Formula & Space group & System & Theory & Result & lab value \\
\hline
TiNBr & R-3m & +0.75% biaxial strain in the (0001) plane & r2SCAN+D3(BJ) & cell parameter a 3.457 Å; unit cell dimension c 28.22 Å; calculated density 4.836 g cm⁻³; avg. NN distance r$_{NN}$ 2.245 Å; shortest Br–neighbor distance in the first coordination shell 2.753 Å; largest Br–ligand distance in the first coordination shell 3.022 Å & - \\
Zr3Au2In & P4/mmm & +2% uniaxial strain along [001] & r2SCAN meta-GGA & cell parameter a 3.112 Å; unit cell dimension c 12.62 Å; calculated density 10.63 g cm⁻³; avg. NN distance r$_{NN}$ 3.006 Å; shortest Au–neighbor distance in the first coordination shell 2.981 Å; largest Au–ligand distance in the first coordination shell 3.112 Å & - \\
tetragonal Pd$_{5}$SnP & P4/mmm, No. 123 & - & r2SCAN meta-GGA & cell parameter a 3.962 Å; unit cell dimension c 6.980 Å; calculated density 10.34 g cm⁻³; avg. NN distance r$_{NN}$ 2.534 Å & - \\
Ga3Al5As8 & Cm & Cm order with 50% unlike pairs & r2SCAN meta-GGA & cell parameter a 13.90 Å; lattice parameter b 8.024 Å; unit cell dimension c 6.949 Å; calculated density 4.289 g cm⁻³; avg. NN distance r$_{NN}$ 2.455 Å; conventional-cell β 109.5 ° & - \\
CF-type CaAl$_{2}$O$_{4}$ & - & under 4 GPa & r2SCAN meta-GGA & cell parameter a 8.852 Å; lattice parameter b 2.851 Å; unit cell dimension c 10.26 Å; calculated density 4.053 g cm⁻³; avg. NN distance r$_{NN}$ 1.962 Å; shortest O–neighbor distance in the first coordination shell 1.881 Å & CaAl2O4 (Pnma): a = 8.92, b = 2.871, c = 10.316 Å (powder, X-ray diffraction, on the paper's own axes); CaAl2O4 (krotite, P21/c) at ambient pressure: density = 2.94 g/cm³ \\
orthorhombic LaZrAgN & Cmcm, No. 63 & biaxial ε$_{∥}$ = +1%, (100) plane & r2SCAN meta-GGA & cell parameter a 3.487 Å; lattice parameter b 19.85 Å; unit cell dimension c 4.597 Å; calculated density 7.348 g cm⁻³; avg. NN distance r$_{NN}$ 2.509 Å; shortest Zr–neighbor distance in the first coordination shell 2.261 Å & - \\
LuNi2Al3 & P6/mmm & - & DFT (PBE) & cell parameter a 8.921 Å; unit cell dimension c 4.052 Å & a = 9, c = 4.032 Å (HoNi2.6Ga2.4 type) \\
tetragonal Fr$_{2}$AsOF$_{5}$ & I4mm, No. 107 & -0.8% [110] uniaxial strain & HSE06 hybrid DFT & cell parameter a 6.438 Å; unit cell dimension c 9.822 Å; calculated density 5.155 g cm⁻³; avg. NN distance r$_{NN}$ 2.099 Å; shortest O–neighbor distance in the first coordination shell 1.655 Å; largest O–ligand distance in the first coordination shell 1.655 Å & - \\